Calculated properties

CdZnAsBr (space group R3m)
functional: MACE-MPA-0 (machine-learned potential)
remark: without LO-TO splitting
top optical phonon: 232 cm-1

CaCu₃Zn₂ (space group Cmmm), (010)-plane biaxial strain: -1%
functional: DFT-PBE
remark: doubtful
strain normal to the (010) plane: 1.136 %

hexagonal TaB₂
functional: DFT (r2SCAN)
density of states within about 0.2 eV of the Fermi level: 0.318 states/eV per atom
mean Fermi velocity: 9.110 10⁵ m/s

NaLiV₂Se₄ (space group P2/m), +0.75% uniaxial strain parallel to [001]
functional: MACE-MPA-0 (machine-learned potential)
energy relative to the unstrained cell: 0.182 meV/atom
uniaxial stress, positive in tension: 0.388 GPa

PtPdSi₂ (space group Pmc2₁)
functional: DFT-PBE
longest distance from Pt to its first shell of neighbours: 2.943 Å

CoAlCu₂ (space group P4mm), using the CoNiCu₂ cell parameters
functional: RPBE
density of states within about 0.2 eV of the Fermi level: 0.742 states/eV per atom
spin polarisation near the Fermi level: -47.53 %
largest spin moment on one atom: 0.595 μB

Sn₄Se₅S₃ (space group Cm)
functional: DFT-PBE
remark: doubtful
hole mass (harmonic mean over directions): 0.651 m_e

In₃GaSe₄ (space group Cmmm), using the In₃GaTe₄ cell parameters
functional: DFT (r2SCAN)
remark: without LO-TO splitting
top optical phonon: 127 cm-1

Ni₃Ru (space group R3̄m)
functional: r2SCAN+rVV10
remark: doubtful: it includes the strain energy of another functional's geometry
energy of formation: 0.16 eV/atom

NbAl₁₂ (space group Im3̄)
functional: DFT-PBE
density of states within about 0.4 eV of the Fermi level: 0.472 states/eV per atom

NaBiO₃ (space group R3c)
functional: DFT (r2SCAN)
shear modulus (Hill average): 63.49 GPa
Young's modulus (Hill average): 159.4 GPa
elastic constant C11: 196.8 GPa
elastic constant C12: 65.07 GPa
elastic constant C13: 73.72 GPa

AlTaO₄ (space group Cmmm), at a pressure of 3 GPa
functional: PET-OMAD-S (machine-learned potential)
lowest optical phonon at the zone centre (negative if imaginary): 119.8 cm⁻¹

Fe3Si (space group Pm-3m)
functional: DFT-PBEsol
bulk modulus: 207 GPa

CdVAsO₆ (space group P1̄)
functional: DFT (r2SCAN)
remark: doubtful
hole mass (harmonic mean over directions): 1.343 m_e

VNbO₄ (space group I4̄m2)
functional: DFT-PBE
net moment: 0.31 μB/atom

ScAlO₃ (space group R3̄c), at a pressure of 2 GPa
functional: PET-MAD-S 1.6 (machine-learned potential)
volume: 9.4 Å³/atom
observed: ScAlO3 (Pnma) at ambient pressure: volume 9.30 Å³/atom (293 K, diffraction)